First-principles data

- monoclinic C$_{6}$H$_{2}$F$_{4}$ in P2$_{1}$/c, monoclinic: r²SCAN+D4 volume 11 Å³ per atom
- tetragonal Bi$_{2}$O$_{2}$Sr$_{5}$ in P4/mmm, tetragonal: HSE06 volume 29 Å³ per atom
- YAlTeO6 in P-31c: r²SCAN volume 12 Å³ per atom
- hexagonal Co$_{3}$Ga$_{2}$Gd in P6/mmm, hexagonal: r²SCAN volume 15 Å³ per atom
- orthorhombic O$_{8}$Se$_{2}$VY in Aem2, orthorhombic: r²SCAN+rVV10 volume 13 Å³ per atom [lab value: volume = 12.89 Å³/atom (298 K, diffraction)]
- tetragonal BeCu$_{2}$GeTe$_{4}$ in I$\bar{4}$, tetragonal: r²SCAN+rVV10 volume 25 Å³ per atom
- Y2CS in R-3m: HSE06 volume 19 Å³ per atom
- chalcopyrite GaSb$_{0.5}$As$_{0.5}$: HSEsol volume 25 Å³ per atom
- tetragonal Ba$_{3}$Fe$_{2}$O$_{6}$ in I4/mmm, tetragonal: r²SCAN+U volume 16 Å³ per atom
- tetragonal Ni$_{2}$ScSn$_{2}$Ti in P$\bar{4}$m2, tetragonal: r²SCAN volume 18 Å³ per atom
- orthorhombic Ag$_{2}$CrO$_{4}$: HSE06 volume 14 Å³ per atom [lab value: volume = 13.99 Å³/atom (diffraction)]
- orthorhombic BPdPt in Fdd2, orthorhombic: r²SCAN volume 13 Å³ per atom
- cubic Al$_{2}$CuS$_{4}$ in Fd$\bar{3}$m, cubic: r²SCAN volume 17 Å³ per atom
- tetragonal AgS$_{2}$Yb in I4$_{1}$/amd, tetragonal: r²SCAN volume 21 Å³ per atom [lab value: volume = 21.16 Å³/atom (diffraction)]
- Cu₃BSe₄ in No. 121: r²SCAN volume 19 Å³ per atom
- triclinic AsGeS in P$\bar{1}$, triclinic: r²SCAN+rVV10 volume 24 Å³ per atom
- LiCrTiO4 in P4322: r²SCAN+U volume 10 Å³ per atom
- orthorhombic Se$_{5}$Zr in Cmcm, orthorhombic: optB86b-vdW volume 26 Å³ per atom
- orthorhombic Ir$_{3}$Y$_{3}$Zn in Cmcm, orthorhombic: r²SCAN volume 21 Å³ per atom
- Sr3Hg2 in P4/mbm: PBEsol volume 35 Å³ per atom
- orthorhombic ordered ZnSe$_{0.25}$S$_{0.75}$ in Pmm2, orthorhombic: r²SCAN+rVV10 volume 20 Å³ per atom
- monoclinic BeGa$_{2}$O$_{4}$ in P2$_{1}$/m, monoclinic: r²SCAN volume 11 Å³ per atom
- ZnAlAsSe in R3m: r²SCAN+rVV10 volume 23 Å³ per atom
- monoclinic KNi$_{3}$O$_{11}$P$_{3}$ in P2$_{1}$/c, monoclinic: r²SCAN+U volume 11 Å³ per atom [lab value: volume = 11.23 Å³/atom (296 K, diffraction)]